1. rhombohedral C1 Pb1 Si1 Te1 [R3m, rhombohedral]: revTPSS (remark: doubtful: it includes the strain energy of another functional's geometry) formation energy 0.60 eV/atom
2. Sn2S3Se [P21/m]: PBE+D3(BJ) formation energy -0.51 eV/atom
3. ScAlO3 [Cm]: DFT (r2SCAN) (remark: doubtful: it includes the strain energy of another functional's geometry) formation energy -3.45 eV/atom
4. monoclinic F9 Fe1 Ga1 Sr2 [P2_1, monoclinic]: PBE+U formation energy -3.45 eV/atom
5. orthorhombic ordered Cd0.5Zn0.5H2 [Cmmm, orthorhombic]: DFT (PBE) formation energy 0.28 eV/atom
6. orthorhombic N2 V1 W1 [Pmma, orthorhombic]: PET-OMat-S (machine-learned potential) formation energy -0.69 eV/atom
7. spinel CuCr2S4, relaxed from Fd-3m: DFT (PBE) formation energy -0.66 eV/atom
8. GaSe [P-6m2]: revPBE+D3 formation energy -0.65 eV/atom [measured: formation enthalpy -159 kJ/mol (298 K)]
9. triclinic Fe2 O14 P4 Sr1 [P-1, triclinic], spin-polarized, FM: SCAN (remark: doubtful: it includes the strain energy of another functional's geometry) formation energy -2.47 eV/atom
10. hexagonal O3 Re1 Sr1 [P6_3mc, hexagonal]: PW91 (remark: doubtful: it includes the strain energy of another functional's geometry) formation energy -1.93 eV/atom
11. hexagonal Ag1 Co1 [P6_3/mmc, hexagonal]: DFT (PBEsol) formation energy 0.47 eV/atom
12. monoclinic Ag1 W3 [P2/m, monoclinic]: MACE-MPA-0 (machine-learned potential) formation energy 0.46 eV/atom
13. orthorhombic Se1 Te2 Zn3 [Imm2, orthorhombic]: DFT (PBEsol) formation energy -0.48 eV/atom
14. hexagonal Al5 Nb1 [P6_322, hexagonal]: DFT (r2SCAN) (remark: doubtful: it includes the strain energy of another functional's geometry) formation energy -0.24 eV/atom
15. rhombohedral Ag2 Au1 Cu1 In1 [R3m, rhombohedral]: SevenNet-l3i5 (machine-learned potential) formation energy 0.05 eV/atom
16. rhombohedral As1 Ga2 In2 Sb3 [R3m, rhombohedral]: DFT (r2SCAN) formation energy -0.26 eV/atom